DFT results

When La2CP3 [Imm2] (using the La2B3C cell parameters) is calculated with DFT (PBEsol), the frequency of the lowest Γ-point optical mode (negative values denote imaginary frequencies) is -301.6 cm⁻¹.

When GaBiTe2 [R-3m] is calculated with DFT (PBEsol), the frequency of the lowest Γ-point optical mode (negative values denote imaginary frequencies) is 45.83 cm⁻¹, the power reflection coefficient at 589 nm is 76.71 %, the refractive index at 589 nm is 3.251, the Im(ñ) at 589 nm is 6.145, the refractive index at 193 nm is 1.475 and the Im(ñ) at 193 nm is 2.107.

When WV3C4 [Amm2] (on the lattice of WSi3C4) is calculated with r2SCAN meta-GGA, the D(E) averaged from about 0.2 eV below to about 0.2 eV above E_F is 0.662 states/eV per atom.

When high-pressure orthorhombic iron tetraphosphide is calculated with SevenNet-0 (machine-learned potential), the cell volume per atom is 14.2 Å³ per atom. Experiment gives FeP4 (C2221) a volume of 14.13 Å³/atom (diffraction).

When lonsdaleite (carbon) [P6_3/mmc] (relaxed from the hexagonal diamond structure) is calculated with GFN1-xTB (tight binding), the energy difference ΔE relative to the diamond-type (A4) structure is 26.24 meV/atom.

We ran DFT-LDA on CaCd3O4 [Pm-3m] and found that its calculated energy gap is 0.00 eV.

When TaPdNi2Ge2 [P4mm] is calculated with rMS-RPBEl, the D(E) averaged from about 0.2 eV below to about 0.2 eV above E_F is 0.531 states/eV per atom, the spin polarization around the Fermi energy is -15.01 % and the maximum site-projected spin moment is 0.297 Bohr magnetons.

We ran LAK on ZrCoNiSi2 [I-4m2] (+2% [001] uniaxial strain, lateral dimensions fixed) and found that its calculated energy gap is 0.00 eV.

When W2IrCo [P4/mmm] is calculated with BEEF-vdW, the E_f is -0.07 eV atom⁻¹.

We ran MS0 on ZrWNb2 [Fm-3m] and found that its D(E) averaged from about 0.2 eV below to about 0.2 eV above E_F is 1.343 states/eV per atom and its avg. Fermi velocity v_F is 5.015 10⁵ m/s.

When ZnTlF3 [Pm-3m] is calculated with DFT (PBEsol), the static ε_r is 22.1.

We ran PET-OMat-S (machine-learned potential) on Ba2In6BiSb [Amm2] and found that its cell volume per atom is 34.2 Å³ per atom.

When K2CaH3F [Immm] (+1% equibiaxial strain in (001)) is calculated with HSE06 hybrid DFT, the calculated smallest valence-to-conduction band gap at the same k-point is 4.511 eV, the ΔE vs. the undeformed cell is 0.784 meV/atom and the mean in-plane stress σ_∥ (positive = tensile) is 0.628 GPa.

We ran r2SCAN meta-GGA on MgAg2TiSe4 [I-4] (remark: doubtful) and found that its m_e* is 1.09 m_e.

We ran MACE-MPA-0 (machine-learned potential) on h-BN-type magnesium monoxide (-0.75% equibiaxial strain in (11-20)) and found that its ΔE vs. the undeformed cell is 0.649 meV/atom and its mean in-plane stress σ_∥ (positive = tensile) is -1.232 GPa.

We ran r2SCAN meta-GGA on AlZr [P-3m1] (remark: doubtful) and found that its ρ(300 K) is 55.2 μΩ cm. In experiments on AlZr (Cmcm), the resistivity is 105 μΩ cm (293 K).